ZrRe₂ intermetallic (space group P6₃/mmc, #194), (101̄0)-oriented surface, t_film = 4.6 Å by PET-MAD-S 1.6 (machine-learned potential) -> surface formation energy 3.03 J/m^2
ZnTe (space group F-43m), Al substituting for Zn, 6.25% Al by DFT (PBE) -> unit-cell parameter a 6.208 Å, mean dopant-site bond length (CN = 4) 2.705 Å, per-atom volume change ΔV/V0 1.419 %
melilite-type La₂N₄O₃Si₃ by DFT (PBEsol) -> directional harmonic mean hole mass ⟨1/mh*⟩⁻¹ 1.358 m0
ordered InP₀.₄As₀.₆ (space group Imm2, #44) by PBE+D3(BJ) -> formation energy per atom -0.19 eV per atom
Mo2GeSi3 (space group Amm2) by DFT (PBEsol) -> unit-cell parameter a 4.552 Å, b-axis lattice constant 4.555 Å, lattice parameter c 7.914 Å
barium zirconate (BaZrO₃) (space group Imma, #74) by DFT (PBEsol) -> formation energy per atom -3.40 eV per atom; vs observed: BaZrO3 (Pm-3m): formation enthalpy = -1780 kJ/mol (298 K, Barin's thermochemical tables)
GaAlSb2 (space group R3m), Cd substituting for Al, 1 in 7 by DFT (r2SCAN) (remark: doubtful: it includes the strain energy of another functional's geometry) -> substitution energy E_sub 0.89 eV
InSb (space group P4/mmm) by DFT (PBE) -> mean atomic volume 27.8 A^3/atom; vs observed: InSb (F-43m): volume = 33.98 Å³/atom (diffraction)
magnesium cadmium oxide Mg₅CdO₆ (space group C2/m, #12), (100)-oriented surface, t_film = 13.9 Å by DFT (PBE) -> calculated energy band gap 1.06 eV
cubic cesium lead chloride (space group Pm3̄m, #221) by DFT (PBEsol) -> formation energy per atom -1.55 eV per atom
CdCu₂Se₄Si (space group I4̄, #82), neutral Se interstitial, relative to the pure elements, supercell of 32 atoms by PW91 (remark: doubtful: it includes the strain energy of another functional's geometry) -> defect formation energy 2.37 eV
ordered In₀.₅Ga₀.₅O (space group R3m, #160), 2D sheet, 2 ML by PBE+D3(BJ) (remark: doubtful: the gap is so narrow that the bands may be inverted) -> directional harmonic mean hole mass ⟨1/mh*⟩⁻¹ 3.053 m0
ordered Hf₀.₅Zr₀.₅TaTe₄ (space group P2/m, #10), Nb on the Ta site (site 2 of 2), on 1 of 4 sublattice sites by r2SCAN+D3(BJ) -> density of states within about 0.4 eV of the Fermi energy 0.432 states/eV per atom
β-InSe (space group P63/mmc), Pb substituting for In, 1 in 16 by SevenNet-0+D3(BJ) (machine-learned potential) -> substitution energy E_sub 0.53 eV
In2AlN3 (space group P3m1), neutral N vacancy (site 2 of 6), 48-atom cell by DFT (PBE) -> average outward relaxation of the first-neighbor shell around the defect 0.068 Å, largest displacement of a host atom 0.294 Å
AlGaNP (space group P3m1, #156) by PET-OMat-S+D3(BJ) (machine-learned potential) -> bulk modulus 108 GPa